Calculated properties

crystal & space group & case & theory & volume [Å³/atom] & experimental value \\
\hline
IrLi$_{2}$ & #191 & - & DFT-r2SCAN & 13.2 & - \\
Re$_{2}$WN & #187 & - & DFT-r2SCAN & 12.6 & - \\
AgTmSe$_{2}$ & #164 & - & DFT-r2SCAN & 23.4 & - \\
NaGeN & #186 & - & DFT-r2SCAN & 14.3 & - \\
Sc$_{2}$B$_{3}$ & #63 & - & DFT-r2SCAN & 11.4 & - \\
MoAlP & I4mm & - & DFT-r2SCAN & 13.8 & - \\
Ca$_{4}$BaGe$_{2}$N$_{6}$ & #12 & - & DFT-r2SCAN & 15.9 & - \\
RbAsP$_{2}$O$_{7}$ & #5 & - & DFT-r2SCAN & 15.8 & - \\
Pb$_{3}$TmPr$_{4}$Ge & #36 & - & DFT-r2SCAN & 30.9 & - \\
Sc$_{8}$O$_{7}$ & #212 & - & DFT-r2SCAN & 11.8 & - \\
InPF6 & Pa-3 & - & r2SCAN+rVV10 & 14.2 & - \\
ordered Cs$_{0.25}$K$_{0.75}$FeSiO$_{4}$ & #4 & - & r2SCAN+U+rVV10 & 15.1 & - \\
P$_{2}$O$_{5}$ & #15 & - & DFT-r2SCAN & 10.3 & P2O5 (Pnma): volume 11.50 Å³/atom (233 K, diffraction) \\
V$_{6}$Ti$_{4}$TlCsO$_{24}$ & #148 & - & DFT-HSE06 & 15.2 & - \\
AlNiO$_{2}$ & #166 & spin-paired calculation & r2SCAN+U & 9.6 & - \\
VNiO$_{3}$ & #2 & - & r2SCAN+U & 9.8 & - \\
Ti3NiN & Cmcm & - & DFT-r2SCAN & 12.7 & - \\
IrFeMg$_{2}$O$_{6}$ & #146 & - & DFT-r2SCAN & 10.2 & - \\
VLiK$_{2}$O$_{4}$ & #14 & - & DFT-PBEsol & 15.9 & VLiK2O4 (C2/m): volume 15.24 Å³/atom (diffraction) \\
VMg$_{2}$P$_{3}$N$_{8}$ & #146 & - & DFT-r2SCAN & 11.4 & - \\
MnMg$_{2}$F$_{6}$ & #162 & - & r2SCAN+U & 11.5 & - \\
BAsO$_{3}$ & #33 & - & DFT-r2SCAN & 16.9 & - \\
rock-salt RaSe & - & - & DFT-r2SCAN & 40.1 & - \\
MgSi$_{10}$C$_{10}$ & #156 & - & DFT-HSE06 & 10.5 & - \\
SnRh$_{3}$Ge$_{2}$ & #189 & - & DFT-r2SCAN & 17.2 & - \\
CuOsRe$_{3}$ & #164 & - & DFT-r2SCAN & 14.1 & - \\
ordered Cs$_{0.5}$Rb$_{0.5}$Pb & #142 & - & r2SCAN+rVV10 & 44.6 & - \\
Be$_{2}$Ti$_{2}$C$_{3}$ & #166 & - & DFT-r2SCAN & 8.7 & - \\
ordered MgHf$_{0.5}$Zr$_{1.5}$N$_{3}$ & #2 & - & DFT-r2SCAN & 11.5 & - \\
Ni$_{6}$CaNaK$_{4}$O$_{12}$ & #1 & - & r2SCAN+U & 14.2 & - \\
Ta$_{2}$HfAs$_{2}$Se & #187 & - & DFT-r2SCAN & 18.1 & - \\
Ti$_{2}$ScRbO$_{6}$ & #11 & - & PBE0 & 15.2 & - \\